First-principles data

Task: estimate the LDA result for VCaI4 in P2/m.
Answer: largest atomic spin magnetic moment 2.503 μB

Task: estimate the HSE06 result for MnCr2O8 in P-3 (spins parallel).
Answer: largest atomic spin magnetic moment 2.863 μB

Task: estimate the r2SCAN result for an isolated sheet of NpSO5.
Answer: largest atomic spin magnetic moment 0.788 μB

Task: estimate the rMGGAC result for FeRbO6I in P312 (at 5 GPa).
Answer: largest atomic spin magnetic moment 1.784 μB and median optical transition energy 6.035 eV

Q: What does HISS give for Eu2H3Cl in P-3m1 (+2.4% biaxial strain in the (0001) plane, other dimensions held)?
A: The largest atomic spin magnetic moment is 6.836 μB, the strain energy is 6.584 meV/atom and the average in-plane stress (tensile positive) is 2.547 GPa.

When CuSO4 (CuSO4 type, Pnma) is measured, the ordered moment is 0.8 μB (for Cu, neutron diffraction).
Q: What does AM05 give for CuSO4 in I-4?
A: The largest atomic spin magnetic moment is 0.552 μB.

Q: What does LDA+U give for C10H24Cu2N4O8 in P-1 (remark: not the ground state)?
A: The largest atomic spin magnetic moment is 0.600 μB.

Task: estimate the r2SCAN result for VMgF6 in Fm-3m.
Answer: largest atomic spin magnetic moment 1.012 μB

Task: estimate the r2SCAN result for KSmO2 in R-3m (+2.25% uniaxial strain along [11-20]).
Answer: largest atomic spin magnetic moment 4.871 μB

Task: estimate the r2SCAN result for Cs2FeF5 in P4/mmm.
Answer: largest atomic spin magnetic moment 4.225 μB

Experiment gives unstrained LiCrO2 (R-3m) an ordered moment of 2.68 μB (for Cr, neutron diffraction).
Q: What does PBEsol give for layered LiCrO2 in R-3m (-1.6% uniaxial strain along [0001]) (remark: not the ground state)?
A: The largest atomic spin magnetic moment is 2.805 μB, the strain energy is 1.497 meV/atom and the tension-positive uniaxial stress is -3.058 GPa.

Task: estimate the HSE06 result for MoCs2Br5I in I4mm.
Answer: largest atomic spin magnetic moment 1.756 μB

Measurements on W2NiLa2Sr2O12 (R-3) at ambient pressure find an ordered moment of 1.84 μB (for Ni, 1.7 K, neutron powder diffraction).
Q: What does HSE06 give for W2NiLa2Sr2O12 in R-3m (at 5 GPa)?
A: The largest atomic spin magnetic moment is 1.695 μB.

Task: estimate the r2SCAN+rVV10 result for MnSn2Se3S3 in Cm (+1.5% biaxial strain in the (001) plane).
Answer: largest atomic spin magnetic moment 3.390 μB

Q: What does mBJ give for Fe2Sr2NaN3 in C2/c?
A: The largest atomic spin magnetic moment is 2.731 μB.

Task: estimate the r2SCAN result for elpasolite CrKCs2F6 (remark: doubtful: two programs disagree under PBEsol).
Answer: largest atomic spin magnetic moment 2.847 μB

Task: estimate the r2SCAN result for Ta2TiYO8 in I-4.
Answer: largest atomic spin magnetic moment 0.907 μB

Q: What does HSE06 give for NbMo2CrN2 in P4mm (+1% biaxial strain in the (001) plane) (remark: doubtful)?
A: The largest atomic spin magnetic moment is 2.669 μB.

Task: estimate the LDA result for BaVO3 in Pm-3m (remark: doubtful).
Answer: largest atomic spin magnetic moment 0.000 μB

Q: What does PBEsol give for Y3MoSe6 in R-3 (remark: doubtful)?
A: The largest atomic spin magnetic moment is 1.869 μB.

When unstrained FeLaO3 (orthorhombic perovskite, Pnma) is measured, the ordered moment is 3.9 μB (for Fe).
Q: What does LDA give for rhombohedral FeLaO3 (+2% uniaxial strain along [11-20])?
A: The largest atomic spin magnetic moment is 3.528 μB.

Task: estimate the HSE06 result for U3O8 in P-31m (+3.6% shear strain between [1-100] and [11-20]).
Answer: largest atomic spin magnetic moment 0.876 μB

Q: What does DD-RSH-CAM give for Gd2CN2O2 in P-3m1 (+0.75% biaxial strain in the (0001) plane)?
A: The largest atomic spin magnetic moment is 6.984 μB.

Task: estimate the PBEsol result for VBaCl6 in R-3 (spins up-up-down).
Answer: largest atomic spin magnetic moment 1.016 μB, energy relative to the ferromagnetically initialized solution 28.11 meV per V atom, density of electronic states g(E) within roughly 0.4 eV on either side of the Fermi level 0.500 states/eV per atom and spin polarisation near the Fermi level 31.78 %